DFT results

With vdW-DF3-opt2, we obtain for monoclinic Ga2S3 (remark: without LO-TO splitting) an ω_max(Γ) of 383 1/cm. In experiments on it, the highest zone-centre phonon is 411 cm⁻¹ (powder, infrared spectroscopy). Calculations on cubic perovskite RbCoF3 with PBEsol (remark: without LO-TO splitting) yield an ω_max(Γ) of 371 1/cm. In the lab, RbCoF3 (Pm-3m) shows a highest zone-centre phonon of 372.6 cm⁻¹ (infrared reflectivity fit).